Computed values

DFT-HSE06 gives Co4PtPd2Ni3 in P4mm (at 10 GPa) (remark: doubtful: the run may have ended in a false, metastable or unconverged electronic or spin state) a density of states within about 0.2 eV of the Fermi level of 0.491 states/eV per atom, a spin polarisation near the Fermi level of -54.05 % and a largest spin moment on one atom of 2.199 μB.

vdW-DF3-opt2 gives AgRh7 in Fm-3m a density of states within about 0.2 eV of the Fermi level of 1.607 states/eV per atom.

vdW-DF2 predicts that scandium dioxide (ScO2) in I41/amd has a density of states within about 0.2 eV of the Fermi level of 1.532 states/eV per atom and an energy relative to the C2/m structure of 318.5 meV/atom.

AM05 predicts that PtAg3Cu4 in Pmm2 (+1.5% biaxial strain in the (010) plane) has a density of states within about 0.2 eV of the Fermi level of 0.244 states/eV per atom.

DFT-PBEsol predicts that NiPrSi in P4/nmm has a density of states within about 0.2 eV of the Fermi level of 2.378 states/eV per atom, a spin polarisation near the Fermi level of 72.24 % and a largest spin moment on one atom of 1.965 μB.

Experiment gives unstrained AlCo2Nb (Fm-3m) an ordered moment of 0.67 μB (for Co). DFT-r2SCAN gives Heusler AlCo2Nb in Fm-3m (uniaxially strained by -1.5% along [001]) a density of states within about 0.2 eV of the Fermi level of 0.213 states/eV per atom, a mean Fermi velocity of 4.584 10⁵ m/s, a spin polarisation near the Fermi level of 99.97 % and a largest spin moment on one atom of 1.184 μB.

DFT-HSE06 gives Al2B6Zn in P6/mmm a density of states within about 0.2 eV of the Fermi level of 0.081 states/eV per atom.

DFT-PBEsol predicts that DyCu2Pb2 in I4/mmm (remark: doubtful) has a density of states within about 0.2 eV of the Fermi level of 1.726 states/eV per atom.

r²SCAN+D3(BJ)-ATM predicts that AlNZr3 in Cmcm (ε_biax = +0.8% in the (010) plane) has a density of states within about 0.2 eV of the Fermi level of 0.517 states/eV per atom.

AM05 predicts that HfPd8 in I4/mmm (uniaxial strain ∥ [001]: +3%, transverse dimensions constant) has a density of states within about 0.2 eV of the Fermi level of 1.022 states/eV per atom.

DFT-r2SCAN predicts that V4W3 in I4/mmm has a density of states within about 0.2 eV of the Fermi level of 1.021 states/eV per atom.

LAK predicts that Mo2N2SiTi in P4mm (same cell size and shape as CrMo2SiN2) has a density of states within about 0.2 eV of the Fermi level of 0.827 states/eV per atom.